Computed values

DFT (LDA) predicts that WCoCuAl (Pmm2) has a cell volume per atom of 12 Å³/atom.
Experimentally, HgS (F-43m) has a volume of 25.05 Å³/atom (diffraction). DFT (r2SCAN) predicts that HgS (P6_3mc) has a cell volume per atom of 26 Å³/atom.
PET-OMat-S (machine-learned potential) predicts that NiCdPb8 (C222) has a cell volume per atom of 30 Å³/atom.
DFT (LDA) gives Pd4Cu5Sn3 (P3m1) a cell volume per atom of 14 Å³/atom.
DFT (r2SCAN) predicts that SnSiO4 (Cmmm) has a cell volume per atom of 10 Å³/atom.
DFT-PBE predicts that Li2TaNbO6 (C2) (-1.5% isotropic strain within the (001) plane) has a cell volume per atom of 12 Å³/atom.
DFT-PBEsol predicts that GeSi2O6 (C222) (+1.6% isotropic strain within the (001) plane) has a cell volume per atom of 15 Å³/atom.
DFT-PBEsol predicts that Cs2Pb2Cl3Br3 (Pmmm) has a cell volume per atom of 38 Å³/atom.
SevenNet-0 (machine-learned potential) gives BaSr2Ti3O9 (P-3m1) (-1% isotropic strain within the (11-20) plane) a cell volume per atom of 12 Å³/atom.
DFT-PBE predicts that W4GeSi7 (Pm) (+1.6% isotropic strain within the (001) plane) has a cell volume per atom of 14 Å³/atom.
In experiments on SrTiO3 (Pm-3m), the volume is 11.85 Å³/atom (diffraction). vdW-DF-C09 gives cubic SrTiO3 a cell volume per atom of 12 Å³/atom.
DFT-PBE predicts that Mg2ZrTiS6 (R3) (-2% uniaxial deformation along [11-20]) has a cell volume per atom of 20 Å³/atom.
DFT-PBE gives MgCo6Ge3Si3 (P-6m2) (-2.4% isotropic strain within the (0001) plane) a cell volume per atom of 12 Å³/atom.
SevenNet-l3i5 (machine-learned potential) gives Ge7Sn (P3m1) a cell volume per atom of 25 Å³/atom.
DFT-PBE gives NbNiSi4 (F222) (at 4 GPa) a cell volume per atom of 14 Å³/atom.
SevenNet-0 (machine-learned potential) predicts that Hf3TiN4 (Pm-3m) (-1% biaxial strain in the (111) plane) has a cell volume per atom of 11 Å³/atom.
DFT-PBE predicts that SrPbZr2O6 (I4mm) has a cell volume per atom of 15 Å³/atom.
DFT (r2SCAN) predicts that Sr2HfZrO6 (I4/m) (+0.8% isotropic strain within the (001) plane) has a cell volume per atom of 14 Å³/atom.
When TlFeO3 (Pnma) is measured, the volume is 11.28 Å³/atom (diffraction). DFT-PBE gives TlFeO3 (R-3c) (ferromagnetic (0001) sheets with alternating magnetization) a cell volume per atom of 12 Å³/atom.
SevenNet-l3i5 (machine-learned potential) predicts that Ba3HfZr2O9 (Cmmm) has a cell volume per atom of 15 Å³/atom.
MACE-MPA-0 (machine-learned potential) predicts that SiN2O7 (P6_3/m) has a cell volume per atom of 10 Å³/atom.
MACE-MPA-0 (machine-learned potential) predicts that ZrSnSe4 (Imma) (+1% isotropic strain within the (100) plane) has a cell volume per atom of 29 Å³/atom.
PW91 predicts that TaAs2 (C2/m) (+0.8% biaxial strain in the (010) plane) has a cell volume per atom of 19 Å³/atom.
DFT-PBEsol gives Pr2MgSnO6 (P4/mmm) (pressure: 2.5 GPa) a cell volume per atom of 12 Å³/atom.
Measurements on AuCrS2 (R3m) find a volume of 18.78 Å³/atom (diffraction). DFT-PBE gives AuCrS2 (P-3m1) a cell volume per atom of 17 Å³/atom.
DFT-PBEsol predicts that BC2N (P222_1) has a cell volume per atom of 6 Å³/atom.
Experimentally, Sb2Se3 (Pnma) has a volume of 26.92 Å³/atom (diffraction). DFT (LDA) gives rhombohedral Sb2Se3 (R-3m) a cell volume per atom of 26 Å³/atom.
SevenNet-0 (machine-learned potential) predicts that Li2PdPbO4 (I-4m2) has a cell volume per atom of 11 Å³/atom.
PBE+D3 predicts that CuAu-ordered AlGaAs2 (P-4m2) (-1.5% isotropic strain within the (110) plane) has a cell volume per atom of 23 Å³/atom.
DFT-PBE predicts that Zn3In2 (R-3m) has a cell volume per atom of 22 Å³/atom.
optB88-vdW predicts that NbMo2TaS8 (Imm2) has a cell volume per atom of 19 Å³/atom.
DFT-PBE gives Sr2TiRuO6 (I4/m) a cell volume per atom of 12 Å³/atom.